Q: What does MACE-MPA-0 (machine-learned potential) give for CuPt-ordered In2AsSb?
A: The volume is 33.0 Å³/atom.

Q: What does DFT (PBEsol) give for In3Ga4AlAs8 (space group Pm)?
A: The volume is 24.7 Å³/atom.

Task: estimate the rMS-RPBEl result for ZrAlGe (space group Cmcm).
Answer: volume 18.3 Å³/atom

Task: estimate the r2SCAN meta-GGA result for Ba3La6CoCu2 (space group P-31c).
Answer: volume 38.9 Å³/atom

Q: What does DFT (PBEsol) give for TlUF6 (space group R-3)?
A: The volume is 17.3 Å³/atom.

Q: What does SevenNet-0 (machine-learned potential) give for MnFeIr2Co2In2 (space group I222)?
A: The volume is 14.6 Å³/atom.

Task: estimate the DFT-LDA result for MnO3Cl (space group Cmc2_1) (remark: doubtful: it relaxed to a cell whose proportions differ from the given one's by over 8%).
Answer: volume 14.3 Å³/atom

Q: What does rVV10 give for BTe3O3F15 (space group P6_3/m)?
A: The volume is 14.4 Å³/atom.
As measured, it has a volume of 15.40 Å³/atom (diffraction).

Q: What does r2SCAN meta-GGA give for K2Li2SrP2 (space group R-3m)?
A: The volume is 29.5 Å³/atom.

Task: estimate the PBEsol+U result for Nb2MoO8 (space group Cmm2).
Answer: volume 13.9 Å³/atom

Q: What does DFT (PBEsol) give for KHg4Bi3 (space group P4/mmm) (-3% biaxial strain in the (001) plane)?
A: The volume is 31.4 Å³/atom.

Task: estimate the DFT (PBEsol) result for InSbTe2 (space group C2/m) (at 2 GPa).
Answer: volume 33.8 Å³/atom

Task: estimate the r2SCAN meta-GGA result for Ag2HgGeSe4 (space group Pmn2_1) (+2% (001) biaxial strain).
Answer: volume 27.2 Å³/atom

Q: What does r2SCAN+D3(BJ) give for Ta2PdS6 (space group C2/m) (+1% biaxial strain in the (100) plane)?
A: The volume is 19.7 Å³/atom.
In the lab, unstrained Ta2PdS6 (C2/m) shows a volume of 19.25 Å³/atom (diffraction).

Task: estimate the DFT (PBEsol) result for Sn3InN (space group Pm-3m).
Answer: volume 21.8 Å³/atom

Q: What does DFT (PBEsol) give for Al3Sc2In2N7 (space group I4/mmm) (+0.75% (001) biaxial strain)?
A: The volume is 10.6 Å³/atom.

Task: estimate the PET-OMAD-S (machine-learned potential) result for AlBPSb (space group Pm) (-3% biaxial strain in the (001) plane).
Answer: volume 18.1 Å³/atom

Q: What does r2SCAN meta-GGA give for HgInGa4S8 (space group P-42m)?
A: The volume is 23.5 Å³/atom.

Task: estimate the DFT (PBEsol) result for Ag2ZnSnSTe3 (space group Cm) (+2% biaxial strain in the (001) plane).
Answer: volume 29.0 Å³/atom

Q: What does DFT (PBEsol) give for Pt3PdNi4 (space group Pmm2)?
A: The volume is 12.9 Å³/atom.

Q: What does r2SCAN meta-GGA give for UCuAs2 (space group P4/nmm) (+1.5% (001) biaxial strain)?
A: The volume is 19.3 Å³/atom.

Task: estimate the AM05 result for copper.
Answer: volume 11.2 Å³/atom
As measured, Cu (Fm-3m) has a volume of 11.60 Å³/atom (diffraction).

Q: What does r2SCAN meta-GGA give for Hf5S4 (space group I4/m)?
A: The volume is 19.6 Å³/atom.

Task: estimate the DFT (PBEsol) result for Ti2TaGe3 (space group Cmmm).
Answer: volume 15.8 Å³/atom